BLYP gives Cu3Rh2IrMg6 (C2/m) an atomic volume of 15.8 A^3/atom.
HISS gives Hf2Si3C4Ge (R3m) (at 6 GPa) an atomic volume of 13.8 A^3/atom.
Experimentally, AgAlTe2 (I-42d) at ambient pressure has a volume of 29.31 Å³/atom (diffraction). PBEsol gives AgAlTe2 (I-42d) (at 8 GPa) an atomic volume of 26.5 A^3/atom.
r²SCAN+SOC gives NbMoCu2Al4 (P-4m2) an atomic volume of 14.6 A^3/atom.
LDA gives AuMoHf2 (P4/mmm) an atomic volume of 17.8 A^3/atom.
GFN1-xTB (tight binding) predicts that Si2CN4 (Aea2) (-1.2% strain applied along the [100] axis) has an atomic volume of 14.2 A^3/atom.
HSE06 predicts that Hg2Cs (Imma) (remark: doubtful: it relaxed to a cell whose proportions differ from the given one's by over 8%) has an atomic volume of 41.4 A^3/atom.
r²SCAN predicts that Zn2AuTi (F-43m) has an atomic volume of 15.3 A^3/atom.
r²SCAN gives RbKCd2As2 (C2/m) an atomic volume of 31.0 A^3/atom.
r²SCAN+SOC gives VCu2AuSe4 (P-42m) an atomic volume of 23.3 A^3/atom.
optB88-vdW predicts that TlCs3F4 (R3m) (biaxially strained by +2% in the (0001) plane) has an atomic volume of 25.4 A^3/atom.
MACE-MPA-0 (machine-learned potential) predicts that Ga3ZnMn4Ge4 (Amm2) has an atomic volume of 15.0 A^3/atom.